Simulation summary

With PET-OMat-S (machine-learned potential), we obtain for ordered Sn$_{0.625}$Ge$_{0.125}$Si$_{0.25}$ in Cm, #8 a bulk modulus of 44 GPa. Calculations on ScNbSi4 in I4/mmm with PET-OMat-S (machine-learned potential) yield a bulk modulus of 109 GPa. With GGA-PBEsol, we obtain for BaSnZr2O6 in Pmm2 a bulk modulus of 136 GPa. Calculations on the Co-Ru-Al compound CoRuAl$_2$ in P4/mmm, #123 with GGA-PBE yield a bulk modulus of 188 GPa. With SevenNet-0+D3(BJ) (machine-learned potential), we obtain for Sc2Sb2SeTe5 in R3m a bulk modulus of 42 GPa. Calculations on the hafnium zirconium titanium nitride HfZrTiN$_3$ in I4mm, #107 with SevenNet-l3i5 (machine-learned potential) yield a bulk modulus of 251 GPa. With LAK, we obtain for Ca$_3$AsSb in Pmm2, #25 a bulk modulus of 31 GPa. Calculations on Pb2Bi2O5 in P21/c with MACE-MPA-0 (machine-learned potential) yield a bulk modulus of 23 GPa. With GGA-PBE, we obtain for hcp Ir in P63/mmc a bulk modulus of 347 GPa. Experimentally, Ir (fcc, Fm-3m) has a bulk modulus of 355 GPa (300 K). Calculations on platinum diphosphide (PtP$_2$) in C2/c, #15 with SevenNet-l3i5 (machine-learned potential) yield a bulk modulus of 95 GPa. With GFN1-xTB (tight binding), we obtain for niobium(IV) sulfide (NbS$_2$) in P-3m1, #164 a bulk modulus of 80 GPa. In the lab, NbS2 (3-layer polytype, R3m) shows a bulk modulus of 57 GPa (powder X-ray diffraction in a diamond anvil cell to 14 GPa). With Stillinger-Weber (force field), we obtain for hexagonal zinc monoselenide a bulk modulus of 63 GPa. When ZnSe (F-43m) is measured, the bulk modulus is 62.5 GPa. With Stillinger-Weber (force field), we obtain for ordered HgSe$_{0.25}$Te$_{0.75}$ in I-42m, #121 a bulk modulus of 44 GPa. With GGA-PBEsol, we obtain for the strontium aluminum tin hydride SrAlSnH in P3m1, #156 a bulk modulus of 44 GPa. With optB88-vdW, we obtain for zinc telluride (ZnTe) in P6$_4$22, #181 a bulk modulus of 47 GPa. In the lab, ZnTe (cubic ZnS type, F-43m) shows a bulk modulus of 51 GPa (mean cation polyhedral modulus, equals crystal's by symmetry). With CHGNet 0.3.0 (machine-learned potential), we obtain for gallium monophosphide (GaP) in R-3m, #166 a bulk modulus of 59 GPa. In experiments on GaP (F-43m), the bulk modulus is 91.43 GPa. With PET-OMat-S (machine-learned potential), we obtain for the hafnium vanadium tungsten silicide HfVW$_2$Si$_4$ in Pmm2, #25 a bulk modulus of 176 GPa. With MACE-MPA-0 (machine-learned potential), we obtain for Al$_6$N$_3$P$_2$As in P3m1, #156 a bulk modulus of 113 GPa. Calculations on WSiC2 in R3m with MACE-MPA-0 (machine-learned potential) yield a bulk modulus of 176 GPa. With r²SCAN, we obtain for L12 TiNi3 in Pm-3m a bulk modulus of 216 GPa. With MACE-MPA-0 (machine-learned potential), we obtain for NiCd2ZnSe4 in Pm a bulk modulus of 47 GPa. Calculations on zincblende mercury(II) telluride with revPBE+D3(BJ) yield a bulk modulus of 41 GPa. Experimentally, it has a bulk modulus of 43 GPa (zincblende). With PET-OMat-S (machine-learned potential), we obtain for the Mg-Zr compound MgZr$_3$ in Pm-3m, #221 a bulk modulus of 71 GPa. With LDA, we obtain for Ga4TeSeS2 in P3m1, no. 156 a bulk modulus of 33 GPa. With rev-vdW-DF2, we obtain for boron nitride (BN) in P-6m2, #187 a bulk modulus of 138 GPa. Experimentally, BN (zinc blende, F-43m) has a bulk modulus of 400 GPa (Brillouin scattering). With GGA-PBEsol, we obtain for ordered Mg$_{0.75}$Hg$_{0.25}$ in Pm-3m, #221 a bulk modulus of 47 GPa. With AM05, we obtain for palladium (Pd) in Fm-3m, #225 a bulk modulus of 207 GPa. In experiments on it, the bulk modulus is 181 GPa. With GGA-PBE, we obtain for GeSi2C3 in P3m1 a bulk modulus of 199 GPa. Calculations on Zr$_4$Al$_2$CN in P-3m1, #164 with PET-OMAD-S (machine-learned potential) yield a bulk modulus of 124 GPa. Calculations on NbMnCoAl in F-43m with r²SCAN yield a bulk modulus of 217 GPa. With MACE-MPA-0 (machine-learned potential), we obtain for the lanthanum bismuth aluminum oxide LaBiAl$_2$O$_6$ in P4/mmm, #123 a bulk modulus of 197 GPa. Calculations on MoTeBr in F-43m with SevenNet-l3i5 (machine-learned potential) yield a bulk modulus of 44 GPa.